DFT results

| compound | symmetry | method | result | experimental value |
|---|---|---|---|---|
| tetragonal CuBiOSe | P4/nmm, #129 | HSE06 | theoretical energy gap 1.15 eV | band gap 0.8 eV (ZrCuSiAs type) |
| RePt6Cu2 | P-3m1 | r2SCAN+rVV10 | net magnetic moment μ 0.00 μB/atom | - |
| LiZnP | F-43m | r2SCAN | volume per atom 15.2 Å3/atom | volume 16.08 Å³/atom (diffraction) |
| monoclinic Ti<sub>4</sub>OS<sub>7</sub> | P2<sub>1</sub>/m, #11 | HSE06 | theoretical energy gap 0.65 eV | - |
| hexagonal NbZr<sub>2</sub>P<sub>3</sub> | P6<sub>3</sub>/mmc, #194 | PBEsol | heat of formation -1.20 eV per atom | - |
| tetragonal PdBe<sub>3</sub>S<sub>4</sub> | P4<sub>2</sub>/mmc, #131 | r2SCAN | net magnetic moment μ 0.00 μB/atom | - |
| BaSn3 | P63/mmc | r2SCAN | minimum over directions of the r2SCAN phonon-limited resistivity ρ at 300 K 18.27 μΩ-cm; resistivity anisotropy ρ<sub>max</sub>/ρ<sub>min</sub> (r2SCAN) 6.17; resistivity due to phonon scattering at 77 K, calculated with Ziman's formula 9.43 μΩ-cm; r2SCAN phonon-limited TCR at 300 K 0.34 % per K; Drude momentum relaxation time at T = 300 K calculated with r²SCAN 4.3 fs; unscreened plasma frequency ω<sub>p</sub> from the r²SCAN functional 5.24 eV | - |
| trigonal PdRaH<sub>2</sub> | P3<sub>1</sub>21, #152 | r2SCAN | heat of formation -0.53 eV per atom | - |
| BaSrPt2P2 | P-3m1 | r2SCAN+rVV10 | volume per atom 22.8 Å3/atom | - |
| rhombohedral InHgRh<sub>3</sub>S<sub>2</sub> | R-3m, #166 | r2SCAN | heat of formation -0.43 eV per atom | - |
| orthorhombic FeAgSe<sub>2</sub> | Pna2<sub>1</sub>, #33 | r2SCAN, averaged at 300 K | average effective mass of holes 0.63 m₀ | - |
| rhombohedral CoNiF<sub>6</sub> | R-3, #148 | r2SCAN+U | heat of formation -1.96 eV per atom | - |